Computed values

Crystal & Space group & System & measured & Functional & Remark & Result \\
\hline
C4H20B4F2N2O6 & P-1 & at 3 GPa & - & rVV10 & - & shear modulus (Hill average) 8.84 GPa; Young's modulus (Hill average) 24.41 GPa; Poisson's ratio (Hill average) 0.380 \\
Al4 As1 Ga1 P4 & R3m & - & - & r2SCAN meta-GGA & - & onset of strong absorption (10 per μm) 3.473 eV; reflectance at 589 nm 26.58 %; refractive index at 589 nm 3.129; extinction coefficient at 589 nm 0.000; refractive index at 193 nm 1.610; extinction coefficient at 193 nm 3.007 \\
Au2 C2 N2 O1 S1 & Pm & - & - & rev-vdW-DF2 & doubtful & hole mass (harmonic mean over directions) 0.993 m_e \\
C4 Cl3 Co1 Ge1 O4 & R3 & in the C$_4$Cl$_3$CoO$_4$Sn lattice & - & rVV10 & - & mean electron effective mass 2.55 electron masses \\
Co2Ni3 & C2/m & - & Co0.4Ni0.6 (alloy, Fm-3m): density = 9 g/cm³ (film, electrodeposited) & DFT (PBEsol) & - & lattice constant a 7.707 Å; lattice constant b 3.463 Å; lattice constant c 5.444 Å; density 9.396 g/cm³; mean distance to the nearest neighbour 2.430 Å; β of the conventional cell 134.4 ° \\
Ni3 Pt1 & I4/mmm & - & - & r²SCAN+rVV10 & - & formation energy -0.1 eV per atom \\
Nb6 V1 & R-3 & +0.75% biaxial strain parallel to (0001) & - & DFT (PBEsol) & - & volume 17 Å³ per atom \\
As1 Bi1 La2 & P4/mmm & external pressure of 2 GPa & - & SCAN+rVV10 & - & volume 32 Å³ per atom \\
Ir1 La1 Pb2 & Cmcm & - & - & DFT-LDA & - & calculated band gap 0.0 eV \\
Mo1 Nb2 P5 Ta2 & P-6m2 & P-6m2 ordered phase, 20% dissimilar pairs & - & r2SCAN meta-GGA & - & density of states within about 0.4 eV of the Fermi level 0.285 states/eV per atom; energy relative to the P-6m2 order with 13% unlike pairs -3.576 meV/atom \\
Ti6C3S2 & C2/m & - & - & r2SCAN meta-GGA & - & lattice constant a 5.485 Å; lattice constant b 9.495 Å; lattice constant c 5.869 Å; density 4.431 g/cm³; mean distance to the nearest neighbour 2.164 Å; β of the conventional cell 108.3 ° \\
calcium metavanadate (CaV$_2$O$_6$) & P-31m & - & - & r²SCAN0 & - & calculated smallest direct gap 4.165 eV \\
Co1 V7 & Im-3m & - & - & PET-OMat-S (machine-learned potential) & - & longitudinal speed of sound in a polycrystal 5.896 km/s; transverse speed of sound in a polycrystal 2.280 km/s; elastic Debye temperature 327.9 K \\
MnPt2Al & Cmmm & +3% biaxial strain in the (010) plane, other dimensions held & - & r2SCAN meta-GGA & not the ground state & density of states within about 0.2 eV of the Fermi level 0.341 states/eV per atom; mean Fermi velocity 6.434 10⁵ m/s; spin polarisation near the Fermi level 18.44 %; largest spin moment on one atom 4.222 μB; orbital moment of the most magnetic element 0.024 μB; energy relative to the unstrained cell 31.04 meV/atom \\
LiCd2InSe4 & I-42m & +1.5% biaxial strain in the (001) plane & - & PBE0 & - & calculated band gap 2.6 eV \\
C2 N2 Te3 & Pnma & +2.4% biaxial strain parallel to (100) & - & rVV10 & - & energy relative to the unstrained cell 2.139 meV/atom; mean in-plane stress, positive in tension 0.533 GPa \\
Ag2CdGeTe4 & I-42m & - & - & DFT (PBEsol) & - & formation energy -0.1 eV per atom \\
C2H10N2OS3W & P21/c & - & - & rVV10 & doubtful & hole mass (harmonic mean over directions) 2.985 m_e \\
Cd3 Mg1 S3 Te1 & P3m1 & external pressure of 4 GPa & - & DFT (PBEsol) & - & volume 25 Å³ per atom \\
As1 Ru3 & Pm-3n & in the Fe$_3$As lattice & - & DFT-LDA & - & density of states within about 0.2 eV of the Fermi level 1.163 states/eV per atom \\
Au2 O2 Sr1 & I4$_1$/amd & - & - & GW (G0W0 from PBEsol) & - & calculated smallest direct gap 2.093 eV \\
O3 Rb1 Sn2 Tl1 & R-3m & - & - & DFT-LDA & - & mean electron effective mass 0.43 electron masses \\
C10H12O8 & P-1 & - & - & HSE06+D3 & - & lattice constant a 4.973 Å; lattice constant b 7.238 Å; lattice constant c 8.590 Å; density 1.500 g/cm³; mean distance to the nearest neighbour 1.167 Å; shortest distance from C to its first shell of neighbours 1.083 Å \\
niobium diarsenide (NbAs$_2$) & C2/m & -1.2% biaxial strain parallel to (001) & unstrained NbAs2 (C2/m): volume = 18.01 Å³/atom (295 K, diffraction) & r2SCAN meta-GGA & - & volume 18 Å³ per atom \\